| crystal | space group | system | functional | remark | result | experimental value |
|---|---|---|---|---|---|---|
| Li₅In₄ | P-3m1, trigonal | In-site Pb (next to 3 In and 11 Li), 1 in every 16 substituted | DFT-PBEsol | - | substitution energy 0.3 eV | - |
| (001) Na₃AsS₄ surface | P-42₁c, tetragonal | slab thickness = 14.4 Å | HSE06@PBE | - | calculated smallest direct gap 2.799 eV | - |
| ordered Sn₀.₂₅Ge₀.₇₅S₀.₅Se₀.₅ | Pm, monoclinic | neutral Sn antisite on the Ge site (site 4 of 4), 32 atoms per supercell, pure elements as reference | rVV10 | - | defect formation energy -0.3 eV | - |
| KAu₅ | P6/mmm, hexagonal | K-site Ba, 1 in every 6 substituted | PET-MAD-S 1.6 (machine-learned potential) | - | substitution energy -1.6 eV | - |
| WMo3Se2Te6 | Pm | sheet, 1 layer | PBE+D3(BJ) | - | density of states within about 0.2 eV of the Fermi level 0.260 states/eV per atom | - |
| ordered In₀.₈Al₀.₁Ga₀.₁As | Pm, monoclinic | - | r2SCAN+rVV10 | doubtful: it includes the strain energy of another functional's geometry | energy of mixing from In4GaAs5 and In4AlAs5 in the R3m structure 0.474 meV/atom | - |
| Co4HfZrSi3Ge | Amm2 | - | DFT-PBE | - | volume 14 Å³ per atom | - |
| ordered MoS₁.₅Se₀.₅ | P3m1, trigonal | - | vdW-DF-C09 | - | calculated widest gap near the Fermi level 0.697 eV; calculated gap between filled and empty levels 0.697 eV | MoS1.5Se0.5 (alloy, P63/mmc): optical gap = 1.79 eV (1 layer, photoluminescence) |
| ordered AlAs₀.₅Sb₀.₅ | P3m1, trigonal | - | DFT-r2SCAN | - | volume 26 Å³ per atom | - |
| antiperovskite Sr₃PbO | - | - | PBE+D3(BJ) | doubtful | longitudinal speed of sound in a polycrystal 3.964 km/s; transverse speed of sound in a polycrystal 2.468 km/s; elastic Debye temperature 269.1 K | - |
| argutite (GeO₂) | - | neutral O vacancy defect, supercell size: 24 atoms, chemical potential limit: O-rich | DFT-PBE | doubtful: it includes the strain energy of another functional's geometry | defect formation energy 4.0 eV | - |
| ordered ZnS₀.₆Se₀.₄ | R3m, rhombohedral | - | r2SCAN+D3(BJ)-ATM | doubtful: it includes the strain energy of another functional's geometry | energy of formation -0.9 eV per atom | - |
| (100) In₂AlP₂As surface | Imm2, orthorhombic | slab thickness = 8.3 Å | RPBE | - | ionization potential 5.3 eV | - |
| ordered WSe₀.₅Te₁.₅ | Pm, monoclinic | W-site Nb (site 2 of 4), 6.25% Nb substitution | r2SCAN+D3(BJ) | - | density of states within about 0.4 eV of the Fermi level 0.243 states/eV per atom | - |
| ordered Hf₀.₅Zr₀.₅Cl₄ | P2, monoclinic | - | DFT (LDA) | - | bulk modulus 27 GPa | - |
| Cd2TeSe | P-4m2 | - | PET-MAD-S 1.6 (machine-learned potential) | - | volume 32 Å³ per atom | - |